According to RS-DDH, wurtzite AlAs in P6<sub>3</sub>mc (under uniaxial strain of -2.4% in the [0001] direction) has a theoretical lowest direct bandgap of 2.158 eV. As measured, unstrained AlAs (F-43m) has a smallest direct gap of 3.0 eV (300 K).

At the evGW0@PBEsol level, cubic Mg1 O2 in Pa-3 (under biaxial strain of -3% in the (001) plane, other dimensions fixed) shows a theoretical lowest direct bandgap of 8.312 eV. Experiment gives Mg1 O2 (Pa-3) an optical gap of 4.41 eV (nanostructure, UV-Vis absorption).

According to sX-LDA, tetragonal Cu2 O2 Sr1 in I4<sub>1</sub>/amd has a theoretical lowest direct bandgap of 3.535 eV. Experimentally, it has a band gap of 3.2 eV (p-type).

At the DD-r2SCANH+SOC level, cubic Ca1 F6 Rb2 Zn1 in Fm-3m shows a theoretical lowest direct bandgap of 11.95 eV.